DFT results

Task: estimate the r2SCAN+U+rVV10 result for the potassium thallium vanadium chloride KTlVCl₄ (I4mm, no. 107).
Answer: effective mass of electrons 1.40 m₀

Task: estimate the DFT-r2SCAN result for CsYP2O7 (P21/c).
Answer: number of 2p electrons per oxygen atom in filled states 5.0 and occupied O 2p band centre relative to the VBM -2.52 eV

Q: What does r2SCAN shifted to the HSE06 gap with spin–orbit coupling give for the barium bismuth oxide Ba₄Bi₂O (I4mm, no. 107)?
A: The ordinary-ray index of refraction at a wavelength of 589 nm is 3.39 and the n_c(589 nm) is 3.76.

Q: What does r2SCAN+U+rVV10 give for the potassium manganese bromide K₂Mn₃Br₈ (C2/m, no. 12)?
A: The principal EFG component V_zz at the K site is -1.55 ×10²¹ V/m², the EFG asymmetry parameter η at the K site is 0.13, the magnitude of the K quadrupole coupling constant is 2.26 MHz and the highest K NQR frequency is 1.14 MHz.

Q: What does DFT-r2SCAN give for Ca2Ir3ZnGa4 (P-4m2)?
A: The unscreened Drude plasma energy is 4.15 eV, the minimum principal-axis bare plasma energy ħω_p,min is 2.99 eV, the lowest plasmon excitation energy is 14.43 eV, the plasmonic quality factor −ε_1/ε_2 at 633 nm is 0.65, the solar absorptance of an opaque sample is 34 % and the daylight transmittance of a 10 nm film is 30 %.

Q: What does DFT-r2SCAN give for PTeO₅ (Pnma, no. 62)?
A: The unscreened Drude plasma energy is 2.51 eV, the minimum principal-axis bare plasma energy ħω_p,min is 0.30 eV, the lowest plasmon excitation energy is 2.24 eV, the transparency window width above the plasmon energy is 1.94 eV, the solar absorptance of an opaque sample is 70 % and the daylight transmittance of a 10 nm film is 96 %.

Task: estimate the r2SCAN shifted to the HSE06 gap result for Sm3NS3 (Pnma).
Answer: refractive index at 589 nm for light polarized along a 2.72, refractive index for 589 nm light polarised parallel to the b-axis 2.72 and n_c(589 nm) 2.71

Q: What does DFT-r2SCAN give for the Ca-Mg-Pd compound Ca₆MgPd₂ (Immm, no. 71)?
A: The density of states at the Fermi level is 0.67 per eV per atom.

Q: What does r2SCAN+rVV10 give for Y3As2 (P-3m1)?
A: The PDOS(E_F) of yttrium 4d orbitals per eV per atom of Y is 0.65, the PDOS(E_F) of arsenic 4s orbitals per eV per atom of As is 0.003 and the PDOS(E_F) of arsenic 4p orbitals per eV per atom of As is 0.045.

Q: What does DFT-HSE06 give for CdPb₂O₂Cl₂ (C2/m, no. 12)?
A: The computed E_gap is 3.35 eV.

Task: estimate the r2SCAN+rVV10 result for N₂H₈P₂O₆F₂ (C2/c, no. 15).
Answer: number of 2p electrons per oxygen atom in filled states 5.0, occupied O 2p band centre relative to the VBM -2.28 eV, number of 2p electrons per fluorine atom in filled states 5.5 and occupied F 2p band centre relative to the VBM -4.61 eV

Q: What does DFT-r2SCAN give for Ca4Pt7Ge6 (Im-3m)?
A: The position of the reflectivity dip is 660 nm and the dip reflectance is 53 %.

Task: estimate the r2SCAN+U result for FeP₂O₇ (P1̄, no. 2).
Answer: formation energy from the elements -2.04 eV/atom

Task: estimate the r2SCAN+rVV10 result for the potassium promethium thulium telluride K₃Pm₂TmTe₆ (C2/m, no. 12).
Answer: effective mass of electrons 0.49 m₀

Q: What does DFT-r2SCAN give for La2Rh3ZnGe4 (P-4m2)?
A: The volume-normalised absorption cross-section of a small spherical particle in water over 400–700 nm is 22 μm²/μm³ and the volume-normalised absorption cross-section of a small spherical particle in water over 700–1350 nm is 6.2 μm²/μm³.

Q: What does DFT-r2SCAN give for the Sr-La-Pt compound SrLa₂Pt₂ (P4/mbm, no. 127)?
A: The reflectivity (450 nm) is 38 %, the reflectivity (550 nm) is 44 %, the reflectivity (633 nm) is 55 % and the reflectivity (650 nm) is 56 %.

Q: What does r2SCAN+U shifted to the HSE06 gap give for the strontium manganese oxide SrMnO₃ (C2/m, no. 12)?
A: The refractive index in the long-wavelength limit is 2.15, the optical dielectric constant is 4.64, the RI at 589 nm is 2.24, the birefringence in the long-wavelength limit is 0.269, the birefringence (λ = 589 nm) is 0.316 and the ν_d is 19.
In the lab, SrMnO3 (cubic perovskite, Pm-3m) shows an electronic permittivity of 7.6 (ceramic, 300 K, infrared reflectivity above the phonon frequencies).

Task: estimate the DFT-r2SCAN result for the 119Sn Mössbauer spectrum of Pr-Zn-Sn compound PrZnSn (P6₃/mmc, no. 194).
Answer: Sn isomer shift δ (vs. CaSnO₃ or SnO₂) 1.73 mm/s, Sn quadrupole splitting 0.44 mm/s, principal EFG component V_zz at the Sn site -5.29 ×10²¹ V/m² and EFG asymmetry parameter η at the Sn site 0.00

Task: estimate the DFT-r2SCAN result for the Mn-Pt-Al compound Mn₅Pt₆Al (Cmmm, no. 65).
Answer: ⟨q_Bader⟩(Mn) 0.97 e, ⟨q_Bader⟩(Pt) -1.16 e and ⟨q_Bader⟩(Al) 2.08 e

Q: What does DFT-r2SCAN give for the Y-Pd-In compound Y₄PdIn₁₂ (Im3̄m, no. 229)?
A: The position of the reflectivity dip is 720 nm and the dip reflectance is 65 %.

Task: estimate the r2SCAN+U shifted to the HSE06 gap result for Li4Fe3GaO8 (R-3m).
Answer: direct absorption onset at α = 1 μm⁻¹ 3.77 eV, computed excess of the optical onset over the energy gap 0.81 eV, direct absorption onset at α = 10 μm⁻¹ 4.08 eV, coefficient of direct absorption for 589 nm light 0.00 per μm and limiting efficiency of a 0.5-micrometre-thick solar cell based on the direct absorption spectrum 1.0 %

Q: What does DFT-r2SCAN give for YSc2MgN (P4/mmm)?
A: The density of states at the Fermi level is 0.74 per eV per atom.

Task: estimate the r2SCAN+rVV10 result for NbRb₂Cl₄F₂ (C2/m, no. 12).
Answer: average volume per atom 25.2 A^3/atom

Q: What does r2SCAN+rVV10 give for PdH₂I₄ (P1̄, no. 2)?
A: The ΔE(VB1–VB2) is 0.21 eV.

Q: What does DFT-r2SCAN give for the chromium iron cobalt germanide CrFe₄Co₁₀Ge₅ (R3̄m, no. 166)?
A: The J_s is 1.41 T and the spin polarization P at the Fermi energy is 100 %.

Task: estimate the DFT-r2SCAN result for PrIrP (I41md).
Answer: real dielectric function ε_1(633 nm) 3.6 and Im(ε) at 633 nm 17

Task: estimate the DFT-r2SCAN result for the Sr-Au-Zn compound Sr₃Au₃Zn₈ (Immm, no. 71).
Answer: width of the hyperbolic region 0.00 eV and mean interband ε″ (800–2500 nm) 40

Q: What does DFT-r2SCAN give for Rb3KMg2Sn2 (Pm)?
A: The number of 5p electrons per tin atom in filled states is 4.1 and the occupied Sn 5p band centre relative to the VBM is -0.82 eV.

Task: estimate the DFT-r2SCAN result for Sc₃CSe₂ (C2/m, no. 12).
Answer: compression modulus 106 GPa

Task: estimate the DFT-r2SCAN result for Pd8PtAl2 (C2/m).
Answer: compression modulus 183 GPa

Task: estimate the DFT-r2SCAN result for A15 SnZr₃.
Answer: ⟨V_Bader⟩(Zr) 19.7 Å³ and ⟨V_Bader⟩(Sn) 30.5 Å³

Task: estimate the DFT-r2SCAN result for the potassium rhenium hydride K₃ReH₈ (I4̄2m, no. 121).
Answer: energy above the hull (EAH) 0.0 meV atom⁻¹, cohesive energy E_c 2.72 eV/atom, theoretical density 3.30 g/cm3 and ΔH_f (incl. SOC) -0.319 eV/atom